DFT results

At the r²SCAN+rVV10 shifted to the HSE06 gap level, PtS2 (P63mc) shows a static refractive index n(0) of 3.47, a high-frequency relative permittivity of 12.1, an index of refraction n for 589 nm light of 4.45, a double refraction at long wavelengths of 0.567, a Δn at 589 nm of 0.648 and a photon energy hν at the 1 per micron onset of direct absorption of 1.92 eV. According to r2SCAN, La3YNi2 (C2/m) has a d ln μ/d ln V of the magnetic moment μ of 2.69 and an inverse volume compressibility of 33.4 GPa. At the r2SCAN level, Ca2LaGaN (P4/mmm) shows a ΔEf of -0.8 eV atom⁻¹. According to r2SCAN, Cu3Ca2Si (Cm, no. 8) (remark: metallic, and in good metals electrons carry most of the heat) has a bulk-to-shear modulus ratio of 1.86, a longitudinal sound velocity of 4.93 km/s, a S-wave velocity VS of 2.76 km/s, an average acoustic velocity of 3.07 km/s, a Debye temperature (ΘD) of 347 K and a minimum lattice contribution to the thermal conductivity of 0.84 W/m-K. According to HSE06, RbC3O3 (C2/m) has a calculated energy gap of 1.6 eV. According to r2SCAN, InRh2Si (Cmcm, no. 63) has a cell volume per atom of 15 Å^3/atom. According to r²SCAN shifted to the HSE06 gap, PuZn3Rb2F12 (R-3m, no. 166) has an ordinary-ray index of refraction at a wavelength of 589 nm of 1.54 and a refractive index along the c axis at 589 nm of 1.52. When Cu2O(SeO3) (cubic, P213) is measured, the bulk modulus is 74.8 GPa (quoted from earlier high-pressure experiment). According to r2SCAN, Cu2O(SeO3) (P21/c) has a bulk elastic modulus of 60 GPa. At the r2SCAN level, GaInAu (P4/nmm, no. 129) shows a number of electrons in occupied 4s states per Ga atom of 1.3, a barycentre of the filled part of the Ga 4s band referenced to the Fermi energy of -6.12 eV, a number of electrons in occupied 4p states per Ga atom of 2.0 and a barycentre of the filled part of the Ga 4p band referenced to the Fermi energy of -3.77 eV. At the r²SCAN+rVV10 level, C17H13BF2N2O (P-1, no. 2) shows a hole effective mass mh* at 4° from [100] of 7.9 m_0 and a mh* at 21° from [1−1−1] of 21 m_0. According to r²SCAN+rVV10, HgAsF6Br (P1, no. 1) has an average Bader charge of Hg of 1.02 e, an average Bader charge of As of 3.25 e, an average Bader charge of Br of -0.15 e and an average Bader charge of F of -0.69 e. According to r2SCAN, Cs2PbS2O8 (R-3m, no. 166) has a mh (∥ ab) of 2.2 m_0. At the r2SCAN level, MgP2 (P4_32_12, no. 96) shows a second-order elastic constant C11 of 81.3 GPa, a second-order elastic constant C12 of 48.1 GPa, a second-order elastic constant C13 of 42.9 GPa, a second-order elastic constant C33 of 93.6 GPa, a second-order elastic constant C44 of 24.8 GPa and a second-order elastic constant C66 of 37.3 GPa. According to r2SCAN, ZnMn4Ta (F-43m, no. 216) has a largest on-site spin moment (sphere-integrated) of 2.40 Bohr magnetons and an energy by which the best altermagnetic configuration is favored over the best non-altermagnetic one of -71 meV per magnetic atom. At the r2SCAN level, Ga9Hf2Sc (P4/mmm, no. 123) shows a C_abs/V of a small sphere in water (400–700 nm) of 12 μm²/μm³ and a C_abs/V of a small sphere in water (700–1350 nm) of 3.9 μm²/μm³. According to r²SCAN shifted to the HSE06 gap, Eu(CH3ON)2(HCO2)3 (C2) has a photon energy hν at the 1 per micron onset of direct absorption of 3.17 eV, a calculated blueshift of the absorption onset from the bandgap of 0.01 eV, a photon energy hν at the 10 per micron onset of direct absorption of 3.35 eV, an optical absorption coefficient for vertical transitions at a wavelength of 589 nm of 0.00 per μm and a theoretical maximum power conversion efficiency of a 0.5 μm thick solar cell from direct absorption of 2.9 %. At the r2SCAN level, ScTi3Sn2N2 (P3m1) shows an ωp of 4.20 eV, a √⟨v_F²⟩ of 4.28 ×10⁵ m/s, an electrical resistivity times electron MFP of 13.3 ×10⁻¹⁶ Ω m², a minimum plasma frequency of 1.93 eV, a Drude plasma energy (maximum over directions) of 4.96 eV and a figure of merit ρλ along the optimal transport axis of 9.60 ×10⁻¹⁶ Ω m². According to r²SCAN+rVV10, MgBa2AsP (Cmc2_1, no. 36) has a Bader volume averaged over Ba sites of 29.8 Å^3, a Bader volume averaged over Mg sites of 7.7 Å^3, a Bader volume averaged over As sites of 42.9 Å^3 and a Bader volume averaged over P sites of 46.0 Å^3. At the r2SCAN level, SnPt4Pd3 (Pmma, no. 51) shows an unscreened Drude plasma energy of 4.25 eV, a smallest eigenvalue of the unscreened plasma frequency tensor of 3.69 eV, a lowest volume plasmon energy Ep of 22.39 eV, a localized surface plasmon resonance quality factor −ε1/ε2 at 633 nm of 0.57, a total solar absorptance of an opaque surface of 31 % and a luminous transmittance of a 10 nm thick film of 23 %. According to r2SCAN, RuZrSc3 (C2/m, no. 12) has a real part ε1 of the complex permittivity for 633 nm light of 0.72 and an ε2 at 633 nm of 20. According to r2SCAN, BaK4Si3O9 (Ama2, no. 40) has an a-axis hole effective mass of 16 m_0. At the r²SCAN+rVV10 level, BaAg2SiSe3S (Cm) shows an electric field gradient (EFG) Vzz at silicon nuclei of -0.93 ×10²¹ V/m², a Si quadrupolar asymmetry parameter ηQ of 0.85, an electric field gradient (EFG) Vzz at sulfur nuclei of 9.51 ×10²¹ V/m², a S quadrupolar asymmetry parameter ηQ of 0.80, a size of the S NMR quadrupolar coupling CQ of 16.0 MHz and a highest pure quadrupole resonance frequency of sulfur of 8.78 MHz. At the r2SCAN level, MnBa4N4 (P-1, no. 2) shows an electron effective mass of 0.92 m_0. At the r2SCAN level, Cu3TaSe2S2 (Cmm2) shows a shear modulus of elasticity of 25.9 GPa, a Young's modulus of 64.1 GPa, a Poisson's ratio of 0.24, a theoretical density of 5.68 g/cm^3, an inverse volume compressibility of 40.4 GPa and a universal anisotropic index of 0.42.